Computed values

[DFT-LDA] Nb5TaAs6 [P-6m2, hexagonal]: density of states within about 0.4 eV of the Fermi level = 0.305 states/eV per atom
[r2SCAN+D3(BJ)-ATM] Hf3Ge3N8 [Imm2, orthorhombic]: volume = 11.9 Å³/atom
[DFT (PBE)] GeHf2N4 [Pm] (remark: doubtful): hole mass (harmonic mean over directions) = 2.233 m_e
[DFT (PBE)] NiAs-type molybdenum mononitride [P63/mmc, hexagonal], +3% uniaxial strain along [1-100]: mean transverse strain = -0.718 %
[MACE-MPA-0 (machine-learned potential)] Pb2PTaO6 [Amm2, orthorhombic] (remark: without LO-TO splitting): highest zone-center phonon = 867 cm-1
[HSE06@PBE] SnBi2Te4, sheet: theoretical band gap = 1.00 eV
[DFT-LDA] SnSSe [R3m, rhombohedral]: volume = 23.9 Å³/atom
[DFT (PBE)] RbKCl2 [P4/mmm], -2.4% uniaxial strain along [001]: volume = 29.5 Å³/atom
[DFT (PBE)] vanadium pentoxide [Cmmm, orthorhombic], on the lattice of Ta2O5 (remark: without LO-TO splitting): highest zone-center phonon = 534 cm-1 [experiment: unstrained V2O5 (layered V2O5 (PDF 41-1426), Pmmn): highest zone-centre phonon 996 cm⁻¹ (powder, operando Raman spectroscopy)]
[EAM (force field)] Pd3Co11 [P3m1, trigonal]: lowest optical phonon at the zone centre (negative if imaginary) = 26.67 cm⁻¹
[DFT (PBE)] Co4VSi10 [I4/mmm, tetragonal]: formation energy = -0.38 eV/atom
[PET-OMAD-S (machine-learned potential)] diniobium carbide [P-3m1, trigonal], -1.5% uniaxial strain along [11-20]: volume = 13.7 Å³/atom